chalcopyrite MgSiN2 [I-42d]
functional: PBEsol
V/N: 11 Å3/atom

CaCdHg6S8 [P-42m, tetragonal]
functional: PBEsol
V/N: 25 Å3/atom

ordered ZnSe0.5S0.5 [P63mc, hexagonal]
functional: PBEsol
V/N: 21 Å3/atom

MgZn2O3 [C2/m, monoclinic], -1.5% isotropic strain within the (001) plane
functional: rigid-ion Morse (force field)
V/N: 9 Å3/atom

MgV2O4 [I41/amd], +1% biaxial strain in the (001) plane
functional: PBEsol
V/N: 10 Å3/atom
experiment: unstrained MgV2O4 (Fd-3m): volume = 10.66 Å³/atom (diffraction)

Hf2Se3Te [P3m1]
functional: PBE+D3(BJ)
V/N: 25 Å3/atom

MnP-type nickel monosilicide
functional: PET-OMat-S (machine-learned potential)
V/N: 12 Å3/atom
experiment: volume = 12.10 Å³/atom (diffraction)

Ba2ZrFeO6 [Fm-3m], at 6 GPa
functional: MACE-MPA-0 (machine-learned potential)
V/N: 14 Å3/atom